Task: estimate the PBE+D3(BJ) result for antifluorite magnesium germanide (remark: doubtful: the gap is so narrow that the bands may be crossed or inverted).
Answer: computed energy band gap 0.11 eV
As measured, it has a band gap of 0.57 eV (optical indirect gap).

Task: estimate the PBE+D3(BJ) result for antimony trisulfide (C2/m, #12) (remark: doubtful).
Answer: static relative permittivity 46.3
Measurements on Sb2S3 (Pnma) find a static permittivity of 15 (in the basal plane).

Task: estimate the PBEsol result for LaTaO4 (P-4m2).
Answer: calculated density 8.637 g/cm3, mean NN distance 2.158 Å, unit cell dimension a 3.604 Å, unit-cell parameter c 5.680 Å and mean La-site bond distance (CN = 4) 2.285 Å

Task: estimate the PBE+D3(BJ)+U result for SrEu (Cmmm, #65) (+3% shear strain between [010] and [001]).
Answer: net magnetic moment μ 0.00 μB per atom

Q: What does mBJ give for Sr2HfPbO6 (Fm-3m, #225) (remark: doubtful)?
A: The orientationally averaged effective hole mass (harmonic average) is 1.488 m₀.

Task: estimate the AM05 result for HfW2MoO8 (P2/m, #10).
Answer: average volume per atom 11.4 A^3/atom

Q: What does rev-vdW-DF2 give for boron thiophosphate (I222, #23) (+3.6% biaxial strain in the (001) plane, other dimensions held)?
A: The E(ε) − E(0) is 15.16 meV/atom and the avg. in-plane stress (+ = tension) is 3.148 GPa.

Q: What does LDA give for Ta2Ru2Ni3Si8 (R3m, #160) (+1.5% biaxial strain in the (0001) plane, other dimensions held)?
A: The mean density of states in a window of roughly ±0.4 eV centred on EF is 0.485 states/eV per atom.

Task: estimate the PBEsol result for Li3Al2Bi2 (C2/m, #12) (-1% biaxial strain in the (010) plane).
Answer: average volume per atom 22.5 A^3/atom

Q: What does MACE-MPA-0 (machine-learned potential) give for SrPbRu2O6 (Pmma, #51) (Pmma order with 67% unlike pairs)?
A: The highest zone-center phonon frequency of the computed cell is 551.7 cm-1 and the ΔE vs. Imm2 order is -6.051 meV/atom.

Q: What does r2SCAN give for CsKBr2 (P-3m1) (+1.5% biaxial strain in the (0001) plane)?
A: The E(ε) − E(0) is 1.086 meV/atom and the avg. in-plane stress (+ = tension) is 0.316 GPa.

Q: What does WC give for TaNbN2 (P-6m2, #187) (+1% uniaxial strain along [0001])?
A: The computed energy band gap is 0.00 eV.

Q: What does PBE give for Ca3PSb (Pmm2, #25) (-2.25% biaxial strain in the (010) plane, other dimensions held)?
A: The E(ε) − E(0) is 7.362 meV/atom and the avg. in-plane stress (+ = tension) is -1.491 GPa.

Q: What does r2SCAN give for Rb4K2Ni2O5 (P42/mnm)?
A: The net magnetic moment μ is 0.00 μB per atom.

Q: What does LDA give for CdHgSe2 (P-4m2, #115) (on the lattice of ZnHgSe2)?
A: The computed energy band gap is 0.00 eV.

Q: What does r2SCAN give for KBa3V4O12 (Pmmm, #47)?
A: The max. atomic spin moment ms is 1.170 μ_B.